Calculated properties

Within PBE, the InAl2P2As (11-20) surface (P3m1, trigonal) (d_slab = 6.0 Å) is found to have an IP of 5.5 eV.
The (11-20) surface of GeSiCSn (P3m1) (3.8 Å film) was studied in PBE, where its average nearest-neighbour interatomic distance equals 2.008 Å, its distance between the top and bottom atomic planes of the slab equals 2.949 Å and its shortest nearest-neighbor distance equals 1.780 Å.
As measured, bulk CaMgSi (Pnma) has a band gap of 0.26 eV (photoemission). the CaMgSi (11-20) surface (P-6m2, hexagonal) (d_slab = 9.1 Å) was studied in vdW-DF-C09, where its theoretical Eg equals 0.0 eV.
Within MACE-MPA-0 (machine-learned potential), a sheet of SnCuO2 (P4mm) (1 layer) (remark: doubtful: it includes the strain energy of another functional's geometry) is found to have an enthalpy of formation of -1.0 eV/atom.
A 2D sheet of ordered GeSe0.5Te0.5 (P2_1/m, monoclinic) (2 monolayers) was studied in LDA (remark: doubtful: the cells may differ in a second way, such as a distortion that only some of them made, so their differences needn't come from the stated change), where its theoretical minimum vertical band gap equals 0.268 eV.
Experiment gives TiO2 (TiO2 (B), C2/m) a band gap of 3.0 eV (n-type). the TiO2-B (100) surface (d_slab = 11.7 Å) was studied in HSE03, where its theoretical Eg equals 4.1 eV.
ordered Ga0.75Al0.25P (Pmm2, orthorhombic) was studied in PET-OMat-S (machine-learned potential), where its cell volume per atom equals 21 Å³/atom.
the MnP-type NiGe (100) surface (d_slab = 5.4 Å) was studied in r²SCAN, where its work function φ equals 4.6 eV.
A (001) slab of Fe2Ni3 (film thickness ~13 Å, {110}-oriented with respect to the parent cubic axes) was studied in AM05, where its work function φ equals 4.1 eV.
Measurements on Fe (Im-3m) find a mean surface energy of 1.95 J/m² (in ultra high vacuum or helium). Within EAM (force field), the alpha-Fe (111) surface (d_slab = 5.6 Å) is found to have a surface energy γ of 2.0 J/m^2.
Within PBEsol, the (111) surface of cubic Ag2O (Pn-3m) (10.9 Å film) is found to have a surface energy γ of 0.6 J/m^2.
Within HSE06, the wolframite-type ScNbO4 (001) surface (P2/c, monoclinic) (d_slab = 10.1 Å) is found to have an electron affinity (EA) of 3.2 eV.